Q: What does GGA-PBE give for GeSnO3 [Amm2] (remark: without LO-TO splitting)?
A: The highest zone-center phonon is 658 cm-1.

Q: What does GGA-PBEsol give for Mg2HgIn2Pb [Pm, monoclinic] (under biaxial strain of -3% in the (010) plane)?
A: The density of states within about 0.4 eV of the Fermi level is 0.413 states/eV per atom and the mean in-plane stress, positive in tension is -1.685 GPa.

Q: What does GGA-PBEsol give for AlAs [P63mc, hexagonal] (at the lattice parameters of AlP)?
A: The lowest optical phonon at the zone centre (negative if imaginary) is 46.60 cm⁻¹.

Q: What does GGA-PBEsol give for δ-MoN [P63mc] (+1.2% uniaxial strain along [0001])?
A: The density of states within about 0.4 eV of the Fermi level is 0.416 states/eV per atom, the energy relative to the unstrained cell is 2.647 meV/atom and the uniaxial stress, positive in tension is 7.654 GPa.

Q: What does GGA-PBEsol give for zinc-blende CdSe [F-43m]?
A: The volume is 28 Å³/atom.
Experiment gives CdSe (P63mc) a volume of 28.05 Å³/atom (diffraction).

Task: estimate the PET-OMAD-S (machine-learned potential) result for ordered Si0.5Ge0.5 [P3m1, trigonal].
Answer: volume 21 Å³/atom

Task: estimate the PBE+U result for EuPt3As [P4/nmm, tetragonal].
Answer: volume 20 Å³/atom

Q: What does r²SCAN give for TiSiO4 [P-3m1, trigonal] (at p = 8 GPa)?
A: The electron effective mass is 1.27 m_e.

Q: What does GGA-PBEsol give for MnSe [P63/mmc, hexagonal] (remark: not the ground state)?
A: The magnetic moment is 2.1 μB/atom.

Q: What does r²SCAN give for ordered GaP0.375As0.625 [Amm2, orthorhombic]?
A: The hole mass (harmonic mean over directions) is 0.185 m_e.

Task: estimate the PET-OMat-S (machine-learned potential) result for ScYGa2N4 [Pm, monoclinic].
Answer: bulk modulus 134 GPa

Task: estimate the PBE0@PBE result for In2GaAlO6 [Cm] (-1% biaxial strain in the (001) plane).
Answer: calculated band gap 3.7 eV

Q: What does PET-OMat-S (machine-learned potential) give for Sr2GaTaO6 [Fm-3m] (+2% biaxial strain in the (110) plane)?
A: The energy relative to the unstrained cell is 9.377 meV/atom and the mean in-plane stress, positive in tension is 5.723 GPa.

Q: What does PW91 give for zinc-blende GaAs [F-43m, cubic] (under biaxial strain of -2.4% in the (001) plane) (remark: without LO-TO splitting)?
A: The highest zone-center phonon is 268 cm-1.
Measurements on unstrained GaAs (F-43m) find a highest zone-centre phonon of 268.2 cm⁻¹ (far-infrared ellipsometry).

Task: estimate the GGA-PBE result for Al2NBr [R3m, rhombohedral] (at p = 1 GPa).
Answer: volume 19 Å³/atom

Q: What does PET-OMat-S (machine-learned potential) give for hcp Nb [P63/mmc]?
A: The volume is 19 Å³/atom.
As measured, Nb (Im-3m) has a volume of 17.98 Å³/atom (diffraction).

Task: estimate the HSE result for SrLaInO4 [I4mm].
Answer: calculated band gap 4.4 eV

Task: estimate the GGA-PBE result for CsCl-type CsAu.
Answer: bulk modulus 12 GPa

Task: estimate the PBE0 result for ordered Mg0.75Zn0.25O [P3m1, trigonal] (under biaxial strain of -1.5% in the (11-20) plane).
Answer: calculated smallest direct gap 4.673 eV

Q: What does PET-OMAD-S (machine-learned potential) give for In2LiGe [F-43m, cubic]?
A: The lowest optical phonon at the zone centre (negative if imaginary) is 60.32 cm⁻¹.

Task: estimate the PBE+U result for Ba3Eu2Nb4O15 [P-3m1].
Answer: magnetic moment 0.6 μB/atom

Q: What does MACE-MPA-0 (machine-learned potential) give for Ca2BiVO6 [I4/m, tetragonal]?
A: The volume is 13 Å³/atom.

Task: estimate the GGA-PBEsol result for Mn3PtNi2Sb3 [P3m1] (-2% biaxial strain in the (0001) plane).
Answer: lattice constant a 4.099 Å, lattice constant c 10.54 Å, density 9.124 g/cm³, mean distance to the nearest neighbour 2.519 Å, shortest distance from Mn to its first shell of neighbours 2.510 Å and longest distance from Mn to its first shell of neighbours 2.922 Å

Q: What does LAK give for WAg [Cmmm]?
A: The density of states within about 0.2 eV of the Fermi level is 0.637 states/eV per atom and the mean Fermi velocity is 5.850 10⁵ m/s.

Q: What does r²SCAN give for Ti2W2AlC3 [P3m1, trigonal] (+2% uniaxial strain parallel to [0001])?
A: The mean transverse strain is -0.401 %.

Task: estimate the SevenNet-0+D3(BJ) (machine-learned potential) result for rock-salt ZnO [Fm-3m, cubic].
Answer: volume 10 Å³/atom
In experiments on ZnO (P63mc), the volume is 11.90 Å³/atom (298 K, diffraction).

Q: What does GGA-PBE give for chalcopyrite CuInSe2 [I-42d, tetragonal] (+1.5% uniaxial strain parallel to [110])?
A: The energy relative to the unstrained cell is 0.943 meV/atom and the uniaxial stress, positive in tension is 0.878 GPa.

Q: What does r²SCAN give for ordered W0.5Mo0.5N [Pmc21, orthorhombic]?
A: The density of states within about 0.2 eV of the Fermi level is 0.346 states/eV per atom.

Q: What does GGA-PBE give for a sheet of TaSnSe4?
A: The work function is 5.7 eV.

Q: What does GGA-PBEsol give for Au2BiSn [P-6m2, hexagonal]?
A: The formation energy is -0.1 eV/atom.

Q: What does r²SCAN give for ordered Na0.5Li0.5CuO [Immm, orthorhombic]?
A: The formation energy is -1.2 eV/atom.

Task: estimate the DFT-LDA result for hcp La [P63/mmc, hexagonal] (under biaxial strain of +0.8% in the (0001) plane).
Answer: volume 33 Å³/atom
When unstrained La (Fm-3m) is measured, the volume is 37.30 Å³/atom (diffraction).